DFT results

| Compound | Symmetry | Case | measured | Method | Volume [Å³ per atom] |
|---|---|---|---|---|---|
| Ag2 Cs2 Mg1 Mn1 S4 | C222, orthorhombic | - | - | HSE06 | 28.0 |
| BaSr3O4 | Cmmm | - | - | mBEEF | 18.5 |
| Bi1 Cs1 In1 Na1 | R3m, rhombohedral | - | - | r²SCAN | 42.1 |
| Br10 Cs1 P2 Rb3 | Pmm2, orthorhombic | 1.5 GPa | - | GGA-PBEsol | 31.8 |
| uranium borocarbide | Cmcm, orthorhombic | (001)-plane biaxial strain: +2.4% | - | r²SCAN+D3(BJ)+SOC | 12.0 |
| Bi3 O2 S3 | I4/mmm, tetragonal | 3 GPa | Bi3 O2 S3 (I4/mmm) at ambient pressure: volume = 20.31 Å³/atom (diffraction) | HSE06+D3 | 19.6 |
| Ge6 Se5 Te1 | C2/m, monoclinic | - | - | PET-OMat-S (machine-learned potential) | 24.2 |
| Fe1 Nb6 Sb2 | P-62m, hexagonal | - | - | r²SCAN | 18.2 |
| Ag4 Al5 | P-1, triclinic | - | - | BEEF-vdW | 17.2 |
| As3 Mo2 | C2/m, monoclinic | - | - | r²SCAN+rVV10 | 17.2 |
| C1 Ge6 Si5 | P3m1, trigonal | -0.75% strain applied along the [0001] axis | - | GGA-PBEsol | 19.8 |
| TlRbLi2TeSe | Pm | -1.5% biaxial strain in the (001) plane | - | GGA-PBEsol | 26.7 |